DFT results

Compound	Symmetry	Case	Theory	Remark	Result	experiment
1T-vanadous chloride	-	-	optB88-vdW	-	calculated band gap E$_g$ 1.53 eV	-
rhombohedral Ce$_{15}$B$_8$N$_{25}$	R-3c, no. 167	-	r2SCAN+D3	-	local spin moment on Ce 0.59 μB	-
rock-salt vanadium(II) oxide	Fm-3m, no. 225	-	MS2	in its own antiferromagnetic order	total magnetic moment per atom 0.00 μB/atom	-
C	Fd-3m	on the r2SCAN structure	B3LYP	-	calculated minimum direct energy gap 7.45 eV	smallest direct gap = 7.02 eV (diamond, single crystal, 295 K, reflectance)
mohite (dicopper tin trisulfide)	-	-	vdW-DF-cx	-	formation enthalpy -0.35 eV per atom	formation enthalpy = -263.8 kJ/mol (powder, measured enthalpy of 2CuS + SnS reaction)
L21 Co$_2$VGa	-	-	optB86b-vdW	-	lattice constant a 5.720 Å	a = 5.779 Å (Heusler)
B2 caesium bromide	-	-	PBE	-	bulk elastic modulus 12 GPa	bulk modulus = 16.7 GPa
orthorhombic CsYZnSe$_3$	Cmcm, no. 63	-	LDA	-	lattice constant a 4.047 Å; lattice constant b 15.435 Å; unit cell dimension c 10.682 Å	a = 4.141, b = 15.815, c = 10.928 Å (153 K, diffraction, on the paper's own axes)
Cr3C2	Pnma	-	r2SCAN0	-	local spin moment on Cr 2.67 μB; local spin moment on C 0.32 μB	-
cubic Be$_3$Mn$_4$Si$_3$O$_{12}$S	P-43n, no. 218	-	PBEsol	-	bulk elastic modulus 118 GPa	bulk modulus = 111 GPa (helvite, single crystal, single-crystal compression)
spinel CdIn2O4	Fd-3m	on the r2SCAN structure	PBE0	-	calculated minimum direct energy gap 3.29 eV	-
MgAgAs-type ErPdSb	-	-	MS2	-	lattice constant a 6.469 Å	a = 6.472 Å (single crystal, single-crystal X-ray diffraction)
tetragonal dimercury difluoride (HgF)	I4/mmm, no. 139	-	rev-vdW-DF2	-	formation enthalpy -1.24 eV per atom	formation enthalpy = -485 kJ/mol for Hg2F2 (298 K)
zircon (ZrSiO$_4$)	-	on the r2SCAN structure	CAM-B3LYP	-	calculated minimum direct energy gap 10.10 eV	-
monoclinic Ba$_6$BiB$_3$S$_{12}$	P2$_1$/c, no. 14	on the r2SCAN+rVV10 structure	HSE06 with spin-orbit coupling	-	calculated band gap E$_g$ 3.09 eV	-
CuSCN	Pbca	-	PBE	-	calculated band gap E$_g$ 2.31 eV	CuSCN (phase not stated): band gap = 3.4 eV
Na2Te	Fm-3m	-	revTPSS	-	lattice constant a 7.334 Å	a = 7.294 Å (C1)
aluminium antimonide (AlSb)	-	-	r2SCAN+D4	-	static ε$_r$ 11.4	static permittivity = 12.04
vacancy-ordered double perovskite cesium hexabromostannate(IV)	Fm-3m, no. 225	-	vdW-DF3-opt2	-	atomic volume 34.6 A^3/atom	-
rhombohedral barium chromate(V) (Ba$_3$Cr$_2$O$_8$)	R-3m, no. 166	-	r2SCANh	-	atomic volume 15.6 A^3/atom	volume = 15.68 Å³/atom (296 K, diffraction)
monoclinic germanium monophosphide	-	-	MS2	-	atomic volume 23.0 A^3/atom	volume = 20.75 Å³/atom (90 K, diffraction)
diopside (calcium magnesium disilicate)	-	-	vdW-DF2	-	lattice constant a 9.944 Å; lattice constant b 9.056 Å; unit cell dimension c 5.360 Å; crystallographic angle β 105.93 deg	a = 9.752, b = 8.926, c = 5.248 Å (powder XRD, on the paper's own axes)
Cu2MnIn	Fm-3m	-	HSE06+D3	-	atomic volume 14.5 A^3/atom	volume = 15.02 Å³/atom (diffraction)
tetragonal Ba$_2$TbNbO$_6$	I4/m, no. 87	-	PBEsol	-	optical dielectric constant 4.92	-
orthorhombic Cs$_2$MgGe$_3$Se$_8$	P2$_1$2$_1$2$_1$, no. 19	-	vdW-DF2	-	lattice constant a 7.938 Å; lattice constant b 13.207 Å; unit cell dimension c 18.519 Å	a = 7.663, b = 12.724, c = 17.772 Å (293 K, diffraction, on the paper's own axes)
smithsonite (ZnCO3)	R-3c	-	HSEsol	-	formation enthalpy -1.58 eV per atom	formation enthalpy = -194.2 kcal/mol (298 K)
chalcopyrite cadmium silicon diphosphide	-	-	r2SCAN, at 300 K with vibrations	-	atomic volume 21.4 A^3/atom	-
cubic trizirconium tetranitride	-	on the r2SCAN structure	r2SCAN with spin-orbit coupling	-	calculated minimum direct energy gap 0.98 eV	band gap = 1.6 eV (cubic (c-Zr3N4))
hexagonal disodium peroxide (Na$_2$O$_2$)	P-62m, no. 189	-	r2SCAN+rVV10	-	calculated minimum direct energy gap 2.93 eV	-
alpha-quartz germanium(IV) oxide	P3$_1$21, no. 152	-	BLYP	-	atomic volume 15.0 A^3/atom	volume = 13.54 Å³/atom (298 K, diffraction)
monoclinic KBaB$_5$O$_9$	P2$_1$/c, no. 14	-	revPBE+D3	-	atomic volume 12.6 A^3/atom	volume = 12.29 Å³/atom (296 K, diffraction)
orthoferrite SmFeO3	Pnma	-	optB88-vdW	-	formation enthalpy -2.67 eV per atom	formation enthalpy = -1367 kJ/mol (compiled experimental thermochemistry)